First-principles data

ordered In0.75Ga0.25Se in No. 8 / PBE+D3(BJ) / energy of formation: -0.5 eV per atom
nickel monosilicide (NiSi) in No. 59, (100) surface plane, 7.4 Å thick / PBEsol / work function: 5.0 eV [measured: NiSi (Pnma): work function 4.82 eV]
Cd2HgS2Se in No. 156 / HSE06 / theoretical widest gap near the Fermi level: 0.925 eV / theoretical gap between filled and empty levels: 0.925 eV
Ga3AsSb2 in No. 156, Se_As, site fraction 1/4 / PBE / density of states within about 0.4 eV of the Fermi level: 0.119 states/eV per atom
B1 yttrium nitride / r²SCAN+rVV10 / volume: 15 Å³ per atom [measured: volume 14.65 Å³/atom (diffraction)]
KFeTe2 in No. 15, Co_Fe, +3% biaxial strain in the (010) plane, 1/8 doping / PBE / lattice constant a: 8.035 Å / lattice constant b: 12.33 Å / lattice constant c: 6.110 Å / mean distance from the doped site to its 4 nearest neighbours: 2.520 Å / change in volume per atom: -0.953 %
Na2ReI6 in R-3, sheet, 1 layer / rev-vdW-DF2 / electron affinity: 5.3 eV
CdAg(11-20) in No. 187, 7.5 Å thick / MACE-MPA-0 (machine-learned potential) / surface energy: 0.6 J/m²